First-principles data

Q: What does DFT-r2SCAN give for a (110)-oriented surface of rutile (titanium dioxide)?
A: The IP is 7.61 eV.
As measured, the (110) surface of TiO2 (P42/mnm) has an ionisation energy of 7.67 eV (single crystal, (110) face, UPS work function plus XPS valence-band edge).